wurtzite BP [P63mc]
functional: DFT (LDA)
bulk modulus B: 177 GPa
measured: BP (zinc blende, F-43m): bulk modulus 173 GPa (elastic measurements)